Simulation summary

BaSeS3(001) surface in P21/m, 6.8 Å film
functional: PBEsol
mean nearest-neighbour distance: 2.393 Å
height difference between the highest and lowest nuclei in the film: 5.058 Å
shortest interatomic distance d_min: 2.173 Å

InGaAl2N4 in P-42m, neutral Ga-on-In antisite, 32-atom cell
functional: HSE06@PBE
calculated width of the largest electronic gap close to E_F: 3.182 eV
calculated energy gap between occupied and unoccupied states: 3.182 eV

orthorhombic nickel germanide
functional: PET-OMat-S (machine-learned potential)
average volume per atom: 13.6 A^3/atom
lab value: volume = 13.40 Å³/atom (diffraction)

ordered Ga0.2Al0.8Sb in Imm2, neutral antisite antimony on the aluminum sublattice (Sb_Al) (site 1 of 2), 30-atom cell, from the pure elements
functional: PBEsol
defect formation enthalpy ΔH_f: 1.69 eV

FeSi-type ruthenium monosilicide in P213, neutral antisite ruthenium on the silicon sublattice (Ru_Si), 32-atom cell
functional: PBEsol
calculated energy gap between occupied and unoccupied states: 0.000 eV

Na3BN2 in P21/c, neutral N interstitial, 24-atom cell, from the pure elements
functional: MACE-MPA-0+D3(BJ) (machine-learned potential)
defect formation enthalpy ΔH_f: 2.01 eV

NbSi2 in P3112, Zr substituting for Nb, 1 in 9
functional: PET-OMat-S (machine-learned potential)
substitutional energy: 0.15 eV

TiNb2MoSi8 in C222, substitutional bismuth impurity at the silicon site (Bi_Si) (next to 1 Mo, 2 Nb, 9 Si and 2 Ti), 12.5% Bi
functional: optB88-vdW
average DOS within approximately ±0.4 eV of the Fermi level: 0.373 states/eV per atom

Mg2HgZnSe4 in Cm
functional: SevenNet-l3i5+D3(BJ) (machine-learned potential)
compression modulus: 50 GPa

Cd2HfZrO6 in R3
functional: PBEsol
directional harmonic mean hole mass ⟨1/m_h*⟩⁻¹: 2.191 mₑ
CdZrO3–CdHfO3 mixing energy (R3c endmembers as reference): 0.434 meV per atom

Fe3Pt2Ni3 in P-4m2, Ga substituting for Fe (next to 4 Fe, 4 Ni and 4 Pt), 8.33% Ga
functional: PBE
a-axis length: 3.690 Å
c: 7.448 Å
⟨d_NN⟩ (dopant site, 12-fold coordination): 2.650 Å
change in cell volume per atom: 0.436 %

ordered Hf0.5Zr0.5SeTe in P2/m
functional: PBE+D3(BJ)
ΔH_f: -1.09 eV per atom

ordered HgTe0.25Se0.75 in P-43m
functional: PBE+D4
maximum zone-centre phonon frequency ω_max of the modelled cell: 163.2 cm⁻¹
HgTe–HgSe mixing energy (F-43m endmembers as reference): 7.339 meV per atom

chalcopyrite copper gallium selenide(110) surface, 4.0 Å film
functional: PBEsol
mean nearest-neighbour distance: 2.339 Å
height difference between the highest and lowest nuclei in the film: 2.803 Å
shortest interatomic distance d_min: 2.317 Å

ordered W0.5Mo0.5Al5 in P312
functional: PET-MAD-S 1.6 (machine-learned potential)
stiffness matrix element C44: 93.44 GPa
Voigt-Reuss-Hill Poisson ratio ν_VRH: 0.219

cubic magnesium germanide, neutral germanium vacancy (V_Ge), 24-atom cell
functional: r2SCAN
remark: doubtful: the moment doesn't fit the electron count, so bands are partly filled on this k-mesh
net spin magnetisation per cell: 0.814 μB
maximum site-projected spin moment: 0.015 μB

ZrO2, (100) film, about 9 Å thick, with Sn for the outermost Zr
functional: PBEsol
calculated minimum direct band gap: 0.806 eV

TiO2-II in Pbcn, (100) surface, 6.8 Å film
functional: LDA
surface energy γ: 1.63 J/m²
lab value: TiO2 (rutile, P42/mnm): mean surface energy = 2.2 J/m² (surface enthalpy)

ordered Zr0.5Ti0.5WN(010) surface in Amm2, 14.1 Å film
functional: r2SCAN
remark: doubtful: the cells may differ in a second way, such as a distortion that only some of them made, so their differences needn't come from the stated change
E_vac − E_F: 4.27 eV

Mg2ZnO3(10-10) surface in P-3m1, 10.4 Å film
functional: PBEsol
E_vac − E_VBM: 3.98 eV

Si3GeSn2 in P1, neutral antisite tin on the silicon sublattice (Sn_Si) (site 4 of 6), 24-atom cell, from the pure elements
functional: LDA
remark: doubtful: it includes the strain energy of another functional's geometry
defect formation enthalpy ΔH_f: -0.14 eV

TlSbPBr in R3m, neutral antisite thallium on the antimony sublattice (Tl_Sb), 28-atom cell, from the pure elements
functional: PET-OMAD-S (machine-learned potential)
defect formation enthalpy ΔH_f: 0.35 eV

2H-germanium
functional: PET-OMat-S+D3(BJ) (machine-learned potential)
average volume per atom: 23.2 A^3/atom
lab value: Ge (Fd-3m): volume = 22.63 Å³/atom (298 K, diffraction)

ordered Mg0.5Zn0.5O in P4/mmm, under -0.75% of biaxial strain in the (001) plane
functional: WC
calculated width of the largest electronic gap close to E_F: 1.665 eV
calculated energy gap between occupied and unoccupied states: 1.665 eV
lab value: Mg0.5Zn0.5O (alloy): band gap = 4.5 eV (film, metastable solid solution)